Computed values

At the DFT-HSE06 level, ZrVCu (Imma) (on the lattice of ZrVIr) shows a calculated band gap of 0.0 eV. According to DFT-PBEsol, Rb2ZrBr5I (I4mm) has a hole effective mass mh* harmonically averaged over directions of 0.832 mₑ. According to DFT-r2SCAN, PdMn8 (I4/mmm) (on the lattice of PdNi8) (remark: doubtful: a missing or small moment may come from starting with too little spin, or none) has a lowest ω_opt(Γ) (< 0 if imaginary) of 115.7 cm-1. At the DFT-PBEsol level, In5GaP4Sb2 (C222) (ε_[010] = +0.5%, uniaxial) shows a calculated band gap of 0.0 eV. At the HSE06+BSE level, KHS (R3m) shows a ground-state direct-exciton binding energy of 0.742 eV, an energy of the lowest optically active exciton of 3.651 eV and a refractive index at λ = 589 nm from the Bethe–Salpeter equation of 1.929. At the DFT-r2SCAN level, Ti2TaSb (P4/mmm) shows a crystal density of 9.180 g/cm^3, a mean distance to the closest neighbouring atom of 2.867 angstrom, an a-axis lattice constant of 3.466 angstrom, a unit-cell parameter c of 6.000 angstrom and an average Sb-site bond length (10 nearest neighbors) of 2.909 angstrom. At the DFT-r2SCAN level, RuPdGe2 (P4/mmm) shows a ΔHf of -0.1 eV atom⁻¹. According to DFT-HSE06, LaGeAl (P63/mmc) (remark: doubtful) has a DOS within ~0.2 eV of EF of 0.174 states/eV per atom. According to DD-RSH-CAM, RbAu3Te2 (P-3m1) has a calculated band gap of 2.7 eV. According to DFT (LDA), Mn2OSe (I-42d) (on the lattice of Cd2OSe) has a net magnetization of 2.5 μ_B/atom. At the DFT (LDA) level, CuPt-ordered GaAlAs2 shows a cell volume per atom of 23 Å³ per atom. According to mTASK, C6N6O3 (P63/m) (at 1 GPa) has a calculated minimum vertical band gap of 3.240 eV. At the DFT-PBEsol level, Pt2AgCu3 (P4/mmm) shows a resistivity–mean free path product in the basal plane of 7.880 10⁻¹⁶ Ω m², a ρλ product along [001] of 10.46 10⁻¹⁶ Ω m², a ν_VRH of 0.349, a longitudinal wave velocity of the polycrystalline aggregate of 4.415 km/s, a S-wave velocity of the polycrystalline material of 2.129 km/s and a θD from elastic constants of 299.4 K. At the SevenNet-l3i5 (machine-learned potential) level, NaZnSO4F (C2/c) shows a cell volume per atom of 12 Å³ per atom. According to SevenNet-l3i5 (machine-learned potential), MoPd4 (I4/m) (under biaxial strain of +1% in the (001) plane) has a lowest ω_opt(Γ) (< 0 if imaginary) of 107.8 cm-1. At the DFT-PBEsol level, Na2GeClBr3 (Immm) shows a lowest ω_opt(Γ) (< 0 if imaginary) of -83.26 cm-1. According to LDA (VWN), Cs5H3F2 (C2/m) has a calculated minimum vertical band gap of 2.571 eV. According to r2SCAN+SOC, YAgAu2 (I4/mmm) has a calculated band gap of 0.0 eV. According to DFT (LDA), BSi2Sb (I-42d) (remark: doubtful: it includes the strain energy of another functional's geometry) has a ΔHf of 0.1 eV atom⁻¹. According to DFT-HSE06, NaInSeTe (R3m) has a calculated minimum vertical band gap of 1.270 eV. According to HISS, La2Ga2AlAs5 (I-4m2) has a cell volume per atom of 29 Å³ per atom. According to DFT (LDA), 4H-tin(IV) sulfide (P63mc) has a cell volume per atom of 22 Å³ per atom. At the DFT-r2SCAN level, Ba3Sc4O9 (R-3) shows a hole effective mass mh* harmonically averaged over directions of 1.395 mₑ. At the DFT-PBEsol level, LaMn2Si2 (I4/mmm) shows a DOS within ~0.2 eV of EF of 0.602 states/eV per atom, a DOS spin polarization near EF of -3.83 % and a largest on-site spin moment of 1.723 Bohr magnetons. When it is measured, the ordered moment is 2.74 μB (for Mn, 4.2 K, neutron powder diffraction). According to DFT-PBEsol, NaGaTe2 (P-4m2) (remark: without LO-TO splitting) has a highest Γ-point phonon frequency of 231 cm-1. According to Stillinger-Weber (force field), Cd7ZnSe8 (P3m1) has a cell volume per atom of 27 Å³ per atom. According to DFT-r2SCAN, scandium orthovanadate (P2/c) has a cell volume per atom of 10 Å³ per atom. In experiments on ScVO4 (I41/amd), the volume is 11.79 Å³/atom (296 K, diffraction). According to DFT-r2SCAN, LaAgMoWO8 (I-4) (remark: doubtful) has a hole effective mass mh* harmonically averaged over directions of 5.946 mₑ. At the DFT-PBEsol level, Ni2Cu (P-3m1) shows a cell volume per atom of 11 Å³ per atom. According to r2SCAN+D3(BJ), CdZnSi2P4 (I-4) has a hole effective mass mh* harmonically averaged over directions of 0.357 mₑ. According to DFT-r2SCAN, Mg4ZnS4Te (I-4) (remark: without LO-TO splitting) has a highest Γ-point phonon frequency of 342 cm-1. At the DFT-r2SCAN level, Ga2SSe2 (Imm2) (-1% biaxial strain in the (001) plane) shows a cell volume per atom of 24 Å³ per atom.